Computed values

antifluorite sodium monosulfide
functional: r2SCAN0
isotropic shear modulus: 20.1 GPa
isotropic Young's modulus: 49.8 GPa
isotropic Poisson's ratio: 0.236
elastic constant C11: 59.3 GPa
elastic constant C12: 17.5 GPa
elastic constant C13: 17.5 GPa
observed: C11 81.4 GPa (antifluorite), C12 33.4 GPa (antifluorite)

NaNO2 (Imm2)
functional: r²SCAN
isotropic shear modulus: 12.8 GPa
isotropic Young's modulus: 33.8 GPa
isotropic Poisson's ratio: 0.317
elastic constant C11: 37.7 GPa
elastic constant C12: 25.1 GPa
elastic constant C13: 11.2 GPa

B2 NiAl (Pm-3m)
functional: AM05
isotropic shear modulus: 82.2 GPa
isotropic Young's modulus: 213 GPa
isotropic Poisson's ratio: 0.297
elastic constant C11: 230 GPa
elastic constant C12: 148 GPa
elastic constant C13: 148 GPa
observed: shear modulus 76 GPa, Young's modulus 190 GPa, Poisson's ratio 0.313 (298 K), C11 199 GPa, C12 135.4 GPa (single crystal)

rock-salt europium monotelluride
functional: vdW-DF-cx
isotropic shear modulus: 26.3 GPa
isotropic Young's modulus: 64.2 GPa
isotropic Poisson's ratio: 0.223
elastic constant C11: 110 GPa
elastic constant C12: 2.7 GPa
elastic constant C13: 2.7 GPa
observed: C11 93.6 GPa (77.6 K), C12 6.7 GPa (77.6 K)

NaCl-type calcium monoselenide
functional: BEEF-vdW
isotropic shear modulus: 31.6 GPa
isotropic Young's modulus: 76.9 GPa
isotropic Poisson's ratio: 0.216
elastic constant C11: 97.5 GPa
elastic constant C12: 19.1 GPa
elastic constant C13: 19.1 GPa

half-Heusler HfNiSn (F-43m)
functional: optB86b-vdW
isotropic shear modulus: 80.7 GPa
isotropic Young's modulus: 202 GPa
isotropic Poisson's ratio: 0.252
elastic constant C11: 254 GPa
elastic constant C12: 76.4 GPa
elastic constant C13: 76.4 GPa
observed: shear modulus 65.9 GPa (half-Heusler, isotropic polycrystal, printed as c44, RUS), Young's modulus 161.1 GPa (half-Heusler, polycrystal, hot-pressed, RUS), Poisson's ratio 0.223 (half-Heusler, polycrystal, hot-pressed)

L12 Zr3Al
functional: r2SCAN+D4
isotropic shear modulus: 59.8 GPa
isotropic Young's modulus: 150 GPa
isotropic Poisson's ratio: 0.257
elastic constant C11: 155 GPa
elastic constant C12: 77.6 GPa
elastic constant C13: 77.6 GPa
observed: Young's modulus 135 GPa (L1_2)

galenobismutite (PbBi2S4)
functional: r2SCAN+D4
isotropic shear modulus: 20.3 GPa
isotropic Young's modulus: 49.1 GPa
isotropic Poisson's ratio: 0.211
elastic constant C11: 31.6 GPa
elastic constant C12: 23.8 GPa
elastic constant C13: -2.7 GPa

Ca3Cr2Si3O12 (Ia-3d)
functional: PBE
isotropic shear modulus: 84.8 GPa
isotropic Young's modulus: 213 GPa
isotropic Poisson's ratio: 0.253
elastic constant C11: 274 GPa
elastic constant C12: 77.7 GPa
elastic constant C13: 77.7 GPa
observed: shear modulus 92 GPa (uvarovite garnet), C11 304 GPa (uvarovite, garnet, single crystal, 298 K), C12 91 GPa (uvarovite, garnet, single crystal, 298 K)

CsCl-type LaAg
functional: revPBE+D3
isotropic shear modulus: 14.7 GPa
isotropic Young's modulus: 40.6 GPa
isotropic Poisson's ratio: 0.380
elastic constant C11: 63.7 GPa
elastic constant C12: 52.4 GPa
elastic constant C13: 52.4 GPa
observed: C11 60.3 GPa (270 K, elastic constant measurement), C12 43.2 GPa (270 K, elastic constant measurement)

eitelite Na2Mg(CO3)2
functional: rVV10
isotropic shear modulus: 39.0 GPa
isotropic Young's modulus: 99.7 GPa
isotropic Poisson's ratio: 0.278
elastic constant C11: 179 GPa
elastic constant C12: 49.4 GPa
elastic constant C13: 34.3 GPa

γ-CuBr (F-43m)
functional: revPBE
isotropic shear modulus: 12.0 GPa
isotropic Young's modulus: 32.4 GPa
isotropic Poisson's ratio: 0.350
elastic constant C11: 44.9 GPa
elastic constant C12: 31.5 GPa
elastic constant C13: 31.5 GPa
observed: C11 43.5 GPa, C12 34.9 GPa

elemental rhodium (Rh)
functional: r2SCAN0
isotropic shear modulus: 187 GPa
isotropic Young's modulus: 467 GPa
isotropic Poisson's ratio: 0.249
elastic constant C11: 501 GPa
elastic constant C12: 215 GPa
elastic constant C13: 215 GPa
observed: shear modulus 153 GPa, Young's modulus 379 GPa (fcc), Poisson's ratio 0.27, C11 413 GPa (single crystal), C12 194 GPa (single crystal)

NaBH4 (P42/nmc)
functional: PBE
isotropic shear modulus: 9.64 GPa
isotropic Young's modulus: 24.8 GPa
isotropic Poisson's ratio: 0.284

CsCl-type caesium bromide (#221)
functional: PBE+D3
isotropic shear modulus: 8.76 GPa
isotropic Young's modulus: 21.9 GPa
isotropic Poisson's ratio: 0.251
elastic constant C11: 29.5 GPa
elastic constant C12: 7.2 GPa
elastic constant C13: 7.2 GPa
observed: shear modulus 8.8 GPa (cubic, 293 K, polycrystal average from single-crystal data), Young's modulus 23 GPa (cubic, polycrystal, 293 K), Poisson's ratio 0.262 (CsCl type, single crystal, 298 K, Hill average of single-crystal constants, ultrasonic pulse), C11 30.63 GPa (CsCl type, single crystal, 298 K), C12 7.8 GPa (single crystal, 298 K, adiabatic)

NaCl-type ytterbium(II) selenide
functional: r2SCAN+rVV10
isotropic shear modulus: 46.1 GPa
isotropic Young's modulus: 110 GPa
isotropic Poisson's ratio: 0.193
elastic constant C11: 160 GPa
elastic constant C12: 9.6 GPa
elastic constant C13: 9.6 GPa

rock-salt lead monotelluride
functional: RPBE
isotropic shear modulus: 21.9 GPa
isotropic Young's modulus: 54.1 GPa
isotropic Poisson's ratio: 0.234
elastic constant C11: 90.1 GPa
elastic constant C12: 5.9 GPa
elastic constant C13: 5.9 GPa
observed: shear modulus 21.1 GPa (rock salt, ultrasonic sound velocity), Young's modulus 56 GPa (cubic, polycrystal, 293 K, isotropic average from single-crystal data), Poisson's ratio 0.26, C11 107.95 GPa (single crystal, 303.2 K), C12 7.7 GPa (300 K)

NaCl-type ytterbium(III) phosphide
functional: vdW-DF3-opt2
isotropic shear modulus: 42.2 GPa
isotropic Young's modulus: 106 GPa
isotropic Poisson's ratio: 0.251
elastic constant C11: 183 GPa
elastic constant C12: 14.5 GPa
elastic constant C13: 14.5 GPa
observed: C11 270.3 GPa (NaCl structure, single crystal, Brillouin scattering), C12 150.4 GPa (NaCl structure, single crystal, Brillouin scattering)

rock-salt sodium iodide
functional: RPBE
isotropic shear modulus: 7.07 GPa
isotropic Young's modulus: 17.8 GPa
isotropic Poisson's ratio: 0.259
elastic constant C11: 22.1 GPa
elastic constant C12: 7.4 GPa
elastic constant C13: 7.4 GPa
observed: shear modulus 8.6 GPa (rock salt, single crystal, 295 K, Hill average of single-crystal constants, ultrasonic pulse), Young's modulus 22 GPa, Poisson's ratio 0.28 (single crystal, 300 K, isotropic average of handbook single-crystal elastic constants), C11 29.3 GPa (single crystal), C12 9 GPa (single crystal)

antifluorite diberyllium carbide
functional: HSEsol
isotropic shear modulus: 253 GPa
isotropic Young's modulus: 546 GPa
isotropic Poisson's ratio: 0.0786
elastic constant C11: 619 GPa
elastic constant C12: 14.2 GPa
elastic constant C13: 14.2 GPa
observed: Young's modulus 313.81 GPa (293 K), Poisson's ratio 0.1 (ceramic, 298 K, hot pressed, 92% dense, 90-96% pure)

dinickel orthosilicate spinel
functional: vdW-DF-cx
isotropic shear modulus: 90.5 GPa
isotropic Young's modulus: 238 GPa
isotropic Poisson's ratio: 0.317
elastic constant C11: 351 GPa
elastic constant C12: 150 GPa
elastic constant C13: 150 GPa
observed: shear modulus 106 GPa (spinel, single crystal, 298 K), C11 366 GPa (spinel, single crystal, 298 K), C12 155 GPa (single crystal, 293 K, Brillouin spectroscopy); Ni2SiO4 (olivine, Pnma): Poisson's ratio 0.29 (single crystal, 298 K, Hill average of single-crystal constants, Brillouin scattering)

elemental ruthenium (Ru)
functional: vdW-DF2
isotropic shear modulus: 154 GPa
isotropic Young's modulus: 383 GPa
isotropic Poisson's ratio: 0.242
elastic constant C11: 448 GPa
elastic constant C12: 143 GPa
elastic constant C13: 136 GPa
observed: shear modulus 175 GPa (298 K), Young's modulus 414 GPa (annealed), Poisson's ratio 0.25 (hcp), C11 563 GPa (hcp, 300 K), C12 187.8 GPa (hcp, single crystal, 298 K, adiabatic), C13 167.4 GPa (hexagonal, single crystal, 293 K, ultrasonic)

burnt lime (CaO)
functional: LDA
isotropic shear modulus: 87.1 GPa
isotropic Young's modulus: 213 GPa
isotropic Poisson's ratio: 0.224
elastic constant C11: 261 GPa
elastic constant C12: 63.0 GPa
elastic constant C13: 63.0 GPa
observed: shear modulus 81 GPa, Young's modulus 200 GPa (ceramic), Poisson's ratio 0.218 (rock salt, 298 K, Hill average of single-crystal constants, pulse ultrasonics), C11 224 GPa (lime, single crystal, 298 K), C12 57.67 GPa (B1)

Ti2GeC MAX phase (P63/mmc)
functional: revPBE
isotropic shear modulus: 103 GPa
isotropic Young's modulus: 250 GPa
isotropic Poisson's ratio: 0.218
elastic constant C11: 276 GPa
elastic constant C12: 72.6 GPa
elastic constant C13: 89.6 GPa

gallium(III) antimonide (GaSb)
functional: r2SCAN+D3
isotropic shear modulus: 35.4 GPa
isotropic Young's modulus: 87.7 GPa
isotropic Poisson's ratio: 0.238
elastic constant C11: 89.0 GPa
elastic constant C12: 39.2 GPa
elastic constant C13: 39.2 GPa
observed: shear modulus 34.2 GPa (isotropic average of measured elastic constants), Young's modulus 88 GPa (zincblende, isotropic polycrystal average), Poisson's ratio 0.3 (sphalerite), C11 88.4 GPa (cubic, single crystal), C12 40.4 GPa (ZnS type, single crystal, adiabatic)

hexagonal hafnium diboride
functional: r²SCAN
isotropic shear modulus: 253 GPa
isotropic Young's modulus: 575 GPa
isotropic Poisson's ratio: 0.134
elastic constant C11: 623 GPa
elastic constant C12: 66.3 GPa
elastic constant C13: 129 GPa
observed: shear modulus 236 GPa (hexagonal, average shear modulus), Young's modulus 500 GPa (AlB2 type), Poisson's ratio 0.12 (polycrystal)

B2 TiCo (#221)
functional: PBE0
isotropic shear modulus: 111 GPa
isotropic Young's modulus: 267 GPa
isotropic Poisson's ratio: 0.204
elastic constant C11: 284 GPa
elastic constant C12: 83.1 GPa
elastic constant C13: 83.1 GPa
observed: shear modulus 54 GPa, Young's modulus 143 GPa, C11 203 GPa (rectangular parallelepiped resonance), C12 129 GPa (rectangular parallelepiped resonance)

chalcopyrite copper thiogallate
functional: AM05
isotropic shear modulus: 39.1 GPa
isotropic Young's modulus: 102 GPa
isotropic Poisson's ratio: 0.300
elastic constant C11: 116 GPa
elastic constant C12: 67.7 GPa
elastic constant C13: 69.0 GPa

lutetium manganite (LuMnO3) (#185)
functional: rVV10
isotropic shear modulus: 73.1 GPa
isotropic Young's modulus: 191 GPa
isotropic Poisson's ratio: 0.306
elastic constant C11: 222 GPa
elastic constant C12: 113 GPa
elastic constant C13: 126 GPa

Ba2YCu4O8 (Cmmm)
functional: LAK
isotropic shear modulus: 46.8 GPa
isotropic Young's modulus: 123 GPa
isotropic Poisson's ratio: 0.315
elastic constant C11: 267 GPa
elastic constant C12: 74.8 GPa
elastic constant C13: 107 GPa

iron(II) metasilicate (FeSiO3) (#61)
functional: r2SCAN+rVV10
isotropic shear modulus: 54.4 GPa
isotropic Young's modulus: 138 GPa
isotropic Poisson's ratio: 0.273
elastic constant C11: 167 GPa
elastic constant C12: 74.6 GPa
elastic constant C13: 45.1 GPa
observed: shear modulus 52 GPa (ferrosilite (orthorhombic pyroxene), single crystal, 298 K, isotropic average), Poisson's ratio 0.28 (295 K, Voigt-Reuss-Hill average of measured elastic constants)

perovskite potassium trifluoromagnesate
functional: MS2
isotropic shear modulus: 50.3 GPa
isotropic Young's modulus: 124 GPa
isotropic Poisson's ratio: 0.231
elastic constant C11: 146 GPa
elastic constant C12: 42.0 GPa
elastic constant C13: 42.0 GPa
observed: shear modulus 48.8 GPa, Poisson's ratio 0.233 (cubic perovskite, 293 K, Hill average of single-crystal elastic constants, ultrasonic pulse), C11 138.5 GPa (298 K, ultrasonic pulse superposition), C12 44.1 GPa (298 K, ultrasonic pulse superposition)